## rhombohedral indium gallium zinc oxide (InGaZnO4) (R3m), ε_biax = -1% in the (0001) plane
optPBE-vdW results
strain energy Es: 2.162 meV/atom
half-trace of the in-plane stress tensor (compression negative): -2.682 GPa

## cubic Sn3Rh4Nb4Sb (P-43m), ε_biax = -1% in the (111) plane
r2SCAN meta-GGA results
mean density of states in a window of roughly ±0.4 eV centred on EF: 0.858 states/eV per atom
strain energy Es: 3.205 meV/atom
half-trace of the in-plane stress tensor (compression negative): -2.681 GPa

## trigonal Al2LaSi2 (P-3m1), ε_biax = +3% in the (0001) plane
DFT (PBEsol) results
mean density of states in a window of roughly ±0.2 eV centred on EF: 0.379 states/eV per atom
strain energy Es: 13.23 meV/atom
half-trace of the in-plane stress tensor (compression negative): 3.269 GPa

## trigonal Ga2Mn2S5 (P-3m1)
r2SCAN+rVV10 results
remark: not the ground state; without LO-TO splitting
ω_max(Γ): 446 1/cm
measured: highest zone-centre phonon = 432 cm⁻¹ (single crystal, Raman)

## BaCaIn2N2 (Imma), on the lattice of BaSrIn2N2
DFT (PBEsol) results
remark: without LO-TO splitting
ω_max(Γ): 573 1/cm

## Ta2NbWRu2 (Cmmm), -3% uniaxial strain along [001]
HSE06 hybrid DFT results
mean atomic volume: 15.7 Å3/atom

## Ti3Ir2CoAl3 (P-62m)
DFT-LDA results
mean density of states in a window of roughly ±0.2 eV centred on EF: 0.569 states/eV per atom
DOS spin polarization near EF: 11.57 %
largest local spin magnetic moment μ_spin: 0.200 Bohr magnetons

## TiAlO3 (R-3)
DFT (PBEsol) results
mean density of states in a window of roughly ±0.2 eV centred on EF: 0.388 states/eV per atom
DOS spin polarization near EF: 97.41 %
largest local spin magnetic moment μ_spin: 0.696 Bohr magnetons

## vanadium aluminium carbide MAX phase (P63/mmc), ε = -3% along [11-20], all other strain components zero
HSE06 hybrid DFT results
calculated electronic band gap: 0.00 eV
measured: unstrained V2AlC (MAX phase, P63/mmc): band gap = 0 eV (a metal, no gap)

## LiIrTe2 (P-3m1), +6.75% shear strain between [11-20] and [1-100]
DFT (PBEsol) results
calculated electronic band gap: 0.00 eV

## monoclinic Ti2ZrN (C2/m)
HISS results
mean density of states in a window of roughly ±0.4 eV centred on EF: 0.339 states/eV per atom

## trigonal SrBa2O3 (P-3m1)
DFT (PBEsol) results
lowest optical-branch frequency at the BZ center (negative for an imaginary mode): 56.04 1/cm
orientationally averaged electronic relative permittivity εr,∞: 4.184
Tr(κL)/3 at 300 K: 2.387 W m-1 K-1
κL perpendicular to c at 300 K: 2.370 W m-1 K-1
c-axis phonon thermal conductivity κph at T = 300 K: 2.420 W m-1 K-1
direction-averaged lattice contribution to the thermal conductivity at 300 K with every element isotopically pure: 2.390 W m-1 K-1